Calculated properties

optB86b-vdW run on Nd3Ni13B2 (space group P6/mmm, #191) finished: formation enthalpy = -0.4 eV per atom
r2SCAN0 run on B20 OsSi finished: formation enthalpy = -0.6 eV per atom [expt.: formation enthalpy = -65.2 kJ/mol (298 K)]
LAK run on La3Si2 (space group P4/mbm, #127) finished: formation enthalpy = -0.6 eV per atom
HSE06, corrected for spin-orbit coupling run on LuAu2 (space group I4/mmm) finished: formation enthalpy = -0.9 eV per atom
r2SCAN+D3 run on α-P4S3 (space group Pnma) finished: formation enthalpy = -0.1 eV per atom [expt.: formation enthalpy = -224.6 kJ/mol (298 K)]
MS2 run on Co2MnSn (space group Fm-3m) finished: formation enthalpy = -0.3 eV per atom [expt.: formation enthalpy = -62.41 kJ/mol, or -0.1617 eV/atom (powder, 298 K, high-temperature direct synthesis calorimetry)]
LDA run on GdB6 (space group Pm-3m, #221) finished: formation enthalpy = -0.5 eV per atom
PET-OMat (a learned potential that was trained on PBE), at its own relaxed structure and not DFT's run on β-Ga2O3 finished: formation enthalpy = -1.8 eV per atom [expt.: formation enthalpy = -1080 kJ/mol (298 K)]